DFT results

According to HSE06+D3, InAlP2 (space group I-42d) has a calculated electronic band gap of 2.29 eV. When Al0.5In0.5P (alloy, F-43m) is measured, the smallest direct gap is 2.61 eV (film, 6e+17 carriers per cm³, p-type cladding layer in laser structure, photoreflectance). According to HSE, zircon-type YAsO$_{4}$ (space group I4$_{1}$/amd, #141) has an enthalpy of formation of -2.50 eV atom⁻¹. According to PBE+D3, MoVO$_{5}$ (space group P4/n, #85) (remark: D3 may have made this false) has an enthalpy of formation of -2.12 eV atom⁻¹. According to revPBE+D3, PbCrO4 (space group P21/c) (remark: D3 may have made this false) has a volume per atom of 15.0 A^3/atom. Measurements on PbCrO4 (P21/c) find a volume of 14.62 Å³/atom (diffraction). At the r²SCAN+rVV10 level, InBiBa$_{2}$S$_{5}$ (space group Cmc2$_{1}$, #36) shows a volume per atom of 27.2 A^3/atom. Experiment gives it a volume of 27.36 Å³/atom (293 K, diffraction). According to OFR2, hexagonal close-packed Lu has a volume per atom of 28.1 A^3/atom. In the lab, Lu (P63/mmc) shows a volume of 29.50 Å³/atom (diffraction). According to HSE, alpha-KNO3 (space group Pnma) has a calculated electronic band gap of 5.12 eV. At the HSE06+D3 level, Co3Sn2S2 (space group R-3m) shows a magnetic moment of 0.43 Bohr magnetons per atom. In the lab, Co3Sn2S2 (R-3m) shows a net moment of 0.129 μB/atom (roughly, at 2 K, by SQUID magnetometry, on a single crystal). At the LDA level, Co$_{2}$ZnO$_{4}$ (space group Fd$\bar{3}$m, #227) shows a unit cell dimension a of 7.950 angstrom. Experimentally, Co2ZnO4 (Fd-3m) has a = 8.087 Å (powder X-ray diffraction). According to r²SCAN+D4, GaMnFe$_{2}$ (space group Fm$\bar{3}$m, #225) has an enthalpy of formation of -0.07 eV atom⁻¹. At the PET-MAD (a learned potential that was trained on r²SCAN), at its own relaxed structure and not DFT's level, NaCl-type SnTe shows an enthalpy of formation of -0.28 eV atom⁻¹. When it is measured, the formation enthalpy is -0.317 eV/atom (cubic). At the r²SCAN+D4 level, TiB (space group Pnma) shows a volume per atom of 10.5 A^3/atom. Experiment gives it a volume of 10.67 Å³/atom (diffraction).